Computed values

| Crystal | Space group | Case | Method | Calculated electronic band gap [eV] | experiment |
|---|---|---|---|---|---|
| AgInBi | R3m, No. 160 | in the AgInSb lattice | LDA | 0.0 | - |
| B$_3$P$_2$As | Pmm2, No. 25 | 4 GPa | HSE06 | 1.9 | - |
| Ga | R-3m | -0.75% biaxial strain in the (0001) plane | PBEsol | 0.0 | unstrained Ga (phase not stated): band gap 0 eV (a metal, no gap) |
| Sc$_4$Ni | I4/m, No. 87 | - | PBEsol | 0.0 | - |
| ordered RuGe$_{0.5}$Si$_{0.5}$ | P2$_1$, No. 4 | - | HSE06 | 0.6 | RuGe0.5Si0.5 (alloy, P213): band gap 0.2 eV (electrical transport) |
| In2BiP | P-4m2 | - | HSE06 | 0.0 | - |
| HSF | P2$_1$2$_1$2$_1$, No. 19 | - | PBEsol+D3(BJ) | 2.3 | - |
| HfTi$_2$Ni$_4$Sb$_4$ | Ama2, No. 40 | - | HSE06 | 0.8 | - |
| MgTi3Ru4 | R-3m | +2% biaxial strain in the (0001) plane | SCAN+rVV10 | 0.0 | - |
| TiRuNi$_3$Al$_3$ | Amm2, No. 38 | - | HSE06 | 0.0 | - |
| scheelite-type potassium pertechnetate | - | ε$_{biax}$ = -1.6% in the (001) plane | HSE06 | 4.8 | - |
| Cu$_2$Au$_2$Sn | P3m1, No. 156 | - | r2SCAN | 0.0 | - |
| LiZr$_2$Mo | P4/mmm, No. 123 | - | AM05 | 0.0 | - |
| Ni5AuAgIn5 | Cm | - | SG4 | 0.0 | - |
| Ag$_2$HfCl$_6$ | R$\bar{3}$, No. 148 | - | evGW@r2SCAN | 6.1 | - |
| V$_3$AlN | Cmcm, No. 63 | in the V$_3$GaN lattice | r2SCAN+rVV10 | 0.0 | - |